Crystal & Space group & Case & Method & Cell volume per atom [Å^3/atom] & experimental value \\
\hline
ordered Si0.4375Ge0.5625 & P3m1, No. 156 & +0.8% [0001] uniaxial strain & Tersoff (force field) & 21.5 & - \\
TiRuW2N4 & Amm2, No. 38 & - & DFT (PBEsol) & 9.9 & - \\
Al2B & P63/mmc, No. 194 & - & rev-vdW-DF2 & 15.5 & - \\
NaHS & P21/m, No. 11 & - & BEEF-vdW & 17.6 & - \\
Hf2InC & R3m, No. 160 & - & DFT-LDA & 16.8 & - \\
K4ZnBiSb & R3m & - & PET-OMAD-S (machine-learned potential) & 42.4 & - \\
Ca2AgO6I & R3 & +3% uniaxial strain along [1-100] & DFT (PBEsol) & 14.4 & - \\
Cd5MgSSe5 & R3, No. 146 & - & PET-MAD-S 1.6 (machine-learned potential) & 27.8 & - \\
Cu2AlBS4 & I-4, No. 82 & - & HISS & 16.2 & - \\
LaSn2 & P-3m1, No. 164 & - & r2SCAN meta-GGA & 30.6 & - \\
wurtzite MgSe & P63mc & - & PET-OMat-S+D3(BJ) (machine-learned potential) & 25.9 & - \\
ilmenite-type MgSnO3 & R-3, No. 148 & - & DFT-LDA & 10.9 & - \\
CsGaH4 & F-43m, No. 216 & - & DFT (PBEsol) & 19.1 & - \\
Mn & R-3m & at 5 GPa & DFT (PBEsol) & 10.2 & Mn (I-43m) at ambient pressure: volume 12.21 Å³/atom (298 K, diffraction) \\
Sr2Ta2O7 & Cmcm, No. 63 & P = 15 GPa & DFT (PBEsol) & 12.5 & Sr2Ta2O7 (Cmc21) at ambient pressure: volume 13.84 Å³/atom (diffraction) \\
ZrTi5AgIn & Pmm2 & - & SevenNet-l3i5 (machine-learned potential) & 18.4 & - \\
TiSi3C4 & Amm2 & +2% biaxial strain in the (001) plane & PET-OMat-S (machine-learned potential) & 11.5 & - \\
YN & P63/mmc & - & r2SCAN meta-GGA & 17.1 & YN (Fm-3m): volume 14.50 Å³/atom (diffraction) \\
RbScO2 & P4/nmm, No. 129 & - & LAK & 17.9 & RbScO2 (P63/mmc): volume 14.63 Å³/atom (diffraction) \\
SrCaO2 & I41/amd & - & r2SCAN meta-GGA & 15.6 & - \\
Ti2Rh6B & Fm-3m, No. 225 & - & r2SCAN+D3(BJ) & 13.2 & - \\
FrNiH & Cmcm, No. 63 & - & r2SCAN meta-GGA & 24.4 & - \\
CdSb2 & I4122 & -1.5% biaxial strain in the (110) plane & r2SCAN meta-GGA & 31.4 & - \\
CoPt4Ni & P4/mmm & +1.5% uniaxial strain along [100] & HSE06 hybrid DFT & 14.4 & - \\
Rb2HfFBr5 & I4mm, No. 107 & - & r2SCAN meta-GGA & 33.4 & - \\
Pt3Pd3Ag3In2Ga & Cmm2 & - & r2SCAN meta-GGA & 16.3 & - \\
Au2PtZn4 & R-3m, No. 166 & - & PET-MAD-S 1.6 (machine-learned potential) & 16.3 & - \\
NbGa3 & I4/mmm & - & PET-OMat-S (machine-learned potential) & 16.1 & volume 15.65 Å³/atom (293 K, diffraction) \\
ordered In0.5Ga0.5Se & P3m1, No. 156 & P = 1 GPa & vdW-DF3-opt1 & 25.6 & - \\
ZrSc2Pt3Pd3In3 & Imm2 & +2% biaxial strain in the (100) plane & DFT (PBEsol) & 17.6 & - \\
Ba2PbSrO4 & Cmmm, No. 65 & - & HISS & 19.1 & - \\
YAlO3 & R-3c, No. 167 & - & r2SCAN+D3(BJ)-ATM & 10.0 & YAlO3 (P63/mmc): volume 12.34 Å³/atom (diffraction) \\